Simulation summary

We ran r2SCAN on Ga2RhPa in Cmcm and found that its mean atomic volume is 18.0 A^3/atom.
When GaCu2Sr2 in R-3m is calculated with r2SCAN, the mean atomic volume is 28.0 A^3/atom.
We ran r2SCAN+rVV10 on Al2PBr3 in P21/m and found that its mean atomic volume is 29.4 A^3/atom.
We ran r2SCAN+rVV10 on Mn2As2O7 in C2/m and found that its mean atomic volume is 12.5 A^3/atom. In experiments on it, the volume is 12.57 Å³/atom (295 K, diffraction).
When MoSBr in F-43m is calculated with r2SCAN, the mean atomic volume is 21.0 A^3/atom.
We ran PBEsol on SnZnRb2S4 in I-4 and found that its mean atomic volume is 27.7 A^3/atom.
We ran r2SCAN on AuAsSe in Cm and found that its mean atomic volume is 21.8 A^3/atom.
We ran r2SCAN on LiAl7Si2N10 in P21 and found that its mean atomic volume is 10.1 A^3/atom.
When K2O in P-3m1 is calculated with r2SCAN+rVV10, the mean atomic volume is 23.8 A^3/atom. When K2O (Fm-3m) is measured, the volume is 22.22 Å³/atom (diffraction).
When AlHoSmLi in F-43m is calculated with r2SCAN, the mean atomic volume is 24.7 A^3/atom.
We ran r2SCAN on Hf2SiO6 in P312 and found that its mean atomic volume is 10.8 A^3/atom.
We ran r2SCAN+rVV10 on NbHg2Cl7 in Cc and found that its mean atomic volume is 26.6 A^3/atom.